First-principles data

r2SCAN+rVV10 predicts that SrPt3P (P4/nmm) has a D_calc of 12.85 g cm⁻³, an energy above the convex hull of competing phases of -33 meV/atom, a cohesive energy of 5.69 eV/atom and a DOS at the Fermi level of 0.44 per eV per atom.
r2SCAN gives NaLiTl (P3̄m1) a volume of 23.7 Å3/atom.
r2SCAN predicts that BaIr₂B₂ (I4/mmm) has a current spin polarization (I_maj − I_min)/(I_maj + I_min) of 0.0 %, a ħω_p (minimum over directions) of 2.60 eV, a ħω_p (largest principal component) of 3.51 eV, a resistivity × mean free path (ρλ) of 27.5 10⁻¹⁶ Ω m², a product of bulk resistivity and mean free path along the most favourable axis of 23.4 10⁻¹⁶ Ω m² and a ρ × λ (worst-case axis) of 41.9 10⁻¹⁶ Ω m².
r2SCAN+rVV10 predicts that BeICl (C2/c) has an elastic shear modulus of 8.4 GPa and a Young modulus of 20.5 GPa.
HSE06 predicts that Ba₃Ta₆Si₄O₂₆ (P6̄2m) has a calculated direct band gap of 4.65 eV and a calculated E_gap with SO coupling of 4.63 eV.
r2SCAN, of the electrons alone gives GaSi₂As (R3m) a real part of the refractive index of 3.428 and a birefringence of 0.124.
r2SCAN+rVV10 gives Li2HgBr4 (Pmn21) a volume of 28.0 Å3/atom.
r2SCAN predicts that Cu₃BeScTe₄ (P4̄3m) has a formation energy of -0.44 eV/atom.
r2SCAN predicts that KZn(SO₄)Cl (P4/n) has a net spin moment of 0.00 μ_B/atom.
PBEsol, quasi-harmonic to first order gives AgHf₄N₃ (R3̄m) an average linear thermal expansion coefficient from 300 to 1000 K calculated with PBEsol of 8.0 ×10⁻⁶ K⁻¹, an average linear thermal expansion coefficient at 300 K (PBEsol) of 7.2 ×10⁻⁶ K⁻¹ and a GGA-PBEsol mean Grüneisen coefficient at 300 K of 1.67.
r2SCAN gives YOSe (P4/nmm) a net spin moment of 0.00 μ_B/atom.
r2SCAN predicts that Na₂BiCuCl₆ (R3) has a D_calc of 3.40 g cm⁻³, an energy above the convex hull of competing phases of 16 meV/atom and a cohesive energy of 3.02 eV/atom.
r2SCAN predicts that YCo₅ (P6/mmm) has a volume of 13.8 Å3/atom. Measurements on it find a volume of 14.02 Å³/atom (diffraction).
r2SCAN+rVV10 predicts that NaRaF3 (P4/mbm) has a D_calc of 6.51 g cm⁻³, an energy above the convex hull of competing phases of 23 meV/atom and a cohesive energy of 4.73 eV/atom.
HSE06 predicts that SrBi₂O₄ (I4/mmm) has a formation energy of -1.60 eV/atom.
r2SCAN+rVV10 predicts that chalcopyrite ZnSiAs2 (I-42d) has an electron DOS mass of 0.58 m_e, an electron effective mass in the lightest direction of 0.29 m_e, an electron effective mass in the heaviest direction of 0.57 m_e, an interband spacing to the next-higher band at the electron band edge of 0.36 eV, a hole density-of-states effective mass of 0.40 m_e and a lowest hole effective mass in any crystal direction of 0.29 m_e.
a learned potential, quasi-harmonic to first order, on a structure that the potential relaxed and DFT didn't gives Ca₂Y₂Sb₃ (I2₁3) an average linear thermal expansion coefficient at 300 K (machine-learning potential) of 12.8 ×10⁻⁶ K⁻¹, a mean αL (ML potential, 300–1000 K) of 13.1 ×10⁻⁶ K⁻¹, a Grüneisen γ (300 K, ML potential) of 1.59, a (∂P/∂T)_V at 300 K from a machine-learned interatomic potential of 2.24 MPa/K, a linear thermal expansion coefficient along the a axis at 300 K from a machine-learning potential of 12.8 ×10⁻⁶ K⁻¹ and a b-axis CTE at 300 K (ML potential) of 12.8 ×10⁻⁶ K⁻¹.
r2SCAN+rVV10 predicts that Bi₄Re₂O₁₃ (P1) has a volume of 16.6 Å3/atom.
r2SCAN+rVV10 predicts that Mn(OH)Br (P6₃mc) has a volume of 14.4 Å3/atom.
r2SCAN+rVV10 gives Rb₂K₂MgP₂ (R3̄m) a net spin moment of 0.00 μ_B/atom.
r2SCAN gives La₂AgPaO₆ (P6₃/mmc) a net spin moment of 0.00 μ_B/atom.
r2SCAN+rVV10 gives Hg₃Cl₂ (C2/m) a volume of 26.4 Å3/atom.
r2SCAN predicts that Li4O (R-3m) has a D_calc of 1.21 g cm⁻³, a cohesive energy of 2.85 eV/atom and a DOS at the Fermi level of 0.123 per eV per atom.
LDA predicts that CuF3 (R-3c) has a maximum on-site magnetic moment of 0.69 μB, a magnetic polarization J of 0.00 T and a FM stabilisation energy against the most favourable competing order of -49 meV per magnetic atom.
r2SCAN predicts that LiHg(BF₄)F₂ (P1) has a formation energy of -2.60 eV/atom.
r2SCAN predicts that TeSeO4 (P-4) has a volume of 15.8 Å3/atom. When TeSeO4 (P1) is measured, the volume is 15.14 Å³/atom (diffraction).
r2SCAN predicts that defect chalcopyrite CdAl₂Se₄ has a volume of 26.1 Å3/atom. Experiment gives CdAl2Se4 (I-4) a volume of 25.20 Å³/atom (diffraction).
r2SCAN+rVV10 gives SrSnBi2 (P4/mmm) a D_calc of 8.48 g cm⁻³, an energy above the convex hull of competing phases of 80 meV/atom, a cohesive energy of 3.09 eV/atom and a DOS at the Fermi level of 0.55 per eV per atom.
G₀W₀@r2SCAN predicts that AgLaOTe (P4/nmm) (start: r²SCAN) has a minimum direct band gap Eg (G0W0 on r2SCAN) of 2.61 eV and a lowest direct bandgap relative to the fundamental bandgap (one-shot GW from r2SCAN) of 0.00 eV.
HSE06 predicts that TlAlCl₄ (I4₁/a) has a calculated direct band gap of 5.85 eV.
r2SCAN predicts that Th₄(B₁₂O₂₀)(PO₄)₄ (P1̄) has a calculated direct band gap of 5.00 eV.
G0W0 with spin-orbit coupling gives SrGa₂SbH₂ (Cm) a calculated band gap of 1.31 eV.